Within r2SCAN, a Pt-on-Pd substitution (Pt_Pd) in PdNi3GeSi3 (space group R3) (site fraction 1/4) is found to have a unit cell dimension a of 6.464 Å, a unit-cell edge length c of 8.197 Å, a mean dopant-site bond length (CN = 13) of 2.682 Å and a per-atom volume change ΔV/V0 of 0.158 %.

a NbAu2(11-20) slab (space group P6/mmm) (d_slab = 4.6 Å) was studied in r2SCAN+SOC, where its work function φ equals 5.00 eV.

Within HSE06, a (100)-cut slab of BaAu4As2 (ca. 12 Å thick, in the ordered crystal's own setting, outermost Au sites occupied by Cu) is found to have an electronic density of states near the Fermi level (within about 0.2 eV) of 0.270 states/eV per atom.

Within r2SCAN+rVV10, a Fe-on-Ru substitution (Fe_Ru) in La3Ru (space group Pnma) (site fraction 1/8) is found to have an electronic density of states near the Fermi level (within about 0.4 eV) of 1.042 states/eV per atom.

ordered Mg2.5Zn0.5In (space group C2/m) was studied in r2SCAN, where its unit cell dimension a equals 6.272 Å, its length of lattice vector b equals 6.272 Å and its unit-cell edge length c equals 9.250 Å.

Sr4PbSe5 (space group I4/m) was studied in HISS+SOC, where its calculated bandgap energy equals 2.38 eV.

Within PBEsol, a SrCo2Ga5(100) slab (space group Immm) (d_slab = 4.0 Å) is found to have a surface energy σ of 1.20 J/m².

MoCoNi (space group P3m1) was studied in EAM (force field), where its volume per atom equals 13.0 Å³ per atom.

Within HSEsol, the (100) surface of LaCuCoP2 (space group I-4m2) (5.9 Å film) is found to have an electronic density of states near the Fermi level (within about 0.2 eV) of 0.272 states/eV per atom, a spin polarization around the Fermi energy of -26.09 % and a largest local spin magnetic moment μ_spin of 1.784 μB.

Within LDA, a Br-on-Te substitution (Br_Te) (site 3 of 3) in zirconium tritelluride (space group P21/m) (site fraction 1/24) (remark: doubtful) is found to have an electronic density of states near the Fermi level (within about 0.4 eV) of 0.302 states/eV per atom.

A Ga-on-Ge substitution (Ga_Ge) (5-fold site) in Ni2ZrGe2 (space group P4/nmm) (site fraction 1/16) was studied in PBEsol, where its substitution energy E_sub equals 0.58 eV.

CaSn2 (space group R-3m) was studied in r2SCAN, where its electronic density of states near the Fermi level (within about 0.4 eV) equals 0.191 states/eV per atom.

an AgCu5Zn4(101) slab (space group P4/mmm) (d_slab = 8.6 Å) was studied in HSE12s (remark: doubtful: it includes the strain energy of another functional's geometry), where its surface energy σ equals 1.28 J/m².

Within r2SCAN, Hf3Zr3TiN7 (space group I4mm) is found to have a ΔHf of -1.89 eV/atom.

As measured, VN (Fm-3m) has a shear modulus of 159 GPa (isotropic average) and a Young's modulus of 380 GPa (cubic, 298 K). As measured, VN (Fm-3m) has a C11 of 533 GPa (film, line-focus acoustic microscopy), a C12 of 135 GPa (film, line-focus acoustic microscopy) and a C44 of 133 GPa (film, line-focus acoustic microscopy). Within r2SCAN, rock-salt vanadium(III) nitride (space group Fm-3m) is found to have an electronic density of states near the Fermi level (within about 0.4 eV) of 0.855 states/eV per atom, a Hill shear modulus of 177.5 GPa, an isotropic Young's modulus in the Voigt–Reuss–Hill (VRH) scheme of 453.1 GPa, an elastic modulus C11 of 663.2 GPa, an elastic modulus C12 of 174.8 GPa and an elastic modulus C44 of 143.1 GPa.

ordered MoTa0.5Nb0.5As3 (space group Cm) was studied in MACE-MPA-0 (machine-learned potential), where its isotropic aggregate VS equals 2.930 km s⁻¹ and its Debye temperature from elastic constants equals 368.0 K.

a layered hexagonal MgMoN2(11-20) slab (d_slab = 5.8 Å) was studied in r2SCAN, where its work function φ equals 3.34 eV.

Within PBEsol, neutral H in an interstitial position (H_i) in Hf6ZrN7 (space group C2/m) (42-atom supercell) (remark: doubtful: it relaxed to a cell whose proportions differ from the given one's by over 8%) is found to have an electronic density of states near the Fermi level (within about 0.4 eV) of 0.297 states/eV per atom.

Within PET-MAD-S 1.6 (machine-learned potential), ordered In0.5Al0.5P (space group Cm) is found to have a volume per atom of 23.0 Å³ per atom.

Within PBEsol, an Ir3Co(11-20) slab (space group P-6m2) (d_slab = 8.1 Å) is found to have a mean nearest-neighbor separation of 2.504 Å, a film thickness (nucleus to nucleus) of 6.497 Å and a shortest interatomic distance of 2.438 Å.

AuAg5Zn6 (space group C2/m) was studied in PET-MAD-S 1.6 (machine-learned potential) (remark: doubtful), where its lowest zone-center optical phonon frequency (negative if imaginary) equals 22.28 1/cm.

CdGeAs2 (space group P-4m2) was studied in PET-OMAD-S (machine-learned potential), where its volume per atom equals 25.2 Å³ per atom.

Y6NiSiGe (space group P-6) was studied in OFR2, where its electronic density of states near the Fermi level (within about 0.4 eV) equals 1.244 states/eV per atom and its alloy formation enthalpy from the P-62m parent compounds Y6NiSi2 and Y6NiGe2 equals -0.346 meV atom⁻¹.

a La5Ag4Cu(101) slab (space group P4/mmm) (d_slab = 10.8 Å) was studied in HSE06, where its work function φ equals 3.14 eV.

A neutral O-site vacancy (V_O) (site 5 of 10) in HfWO5 (space group Pm) (28-atom supercell, referenced to the pure elements) was studied in PBEsol, where its ΔEf equals 3.97 eV.

BaSr2Ag3O6 (space group C2/m) was studied in HSE06, where its ΔHf equals -1.38 eV/atom.

ScHf3Te8 (space group C2/m) was studied in r2SCAN+D3(BJ), where its electronic density of states near the Fermi level (within about 0.4 eV) equals 0.254 states/eV per atom.

a Rb4IrO4(010) slab (space group C2/m) (d_slab = 9.7 Å) was studied in PBEsol (remark: doubtful: two programs disagree under PBEsol), where its calculated bandgap energy equals 0.00 eV.

Within r2SCAN-L, Hf substituting for Sc (3-fold site) in Sc3C2Sb (space group P63/mmc) (1 in 18) (remark: doubtful: it includes the strain energy of another functional's geometry) is found to have a substitution energy E_sub of -1.27 eV.

A neutral H interstitial in CsC2O2 (space group C2/m) (40-atom cell, from the pure elements) was studied in MACE-MPA-0 (machine-learned potential) (remark: doubtful: it relaxed to a cell whose proportions differ from the given one's by over 8%), where its ΔEf equals 0.34 eV.

Within r2SCAN, a neutral Ca vacancy (14-fold site) in Ca3Ni2Ga3 (space group P-1) (32-atom cell) is found to have an electronic density of states near the Fermi level (within about 0.4 eV) of 0.541 states/eV per atom.

Within r2SCAN+rVV10, beta-chromic arsenate is found to have a largest local spin magnetic moment μ_spin of 2.535 μB.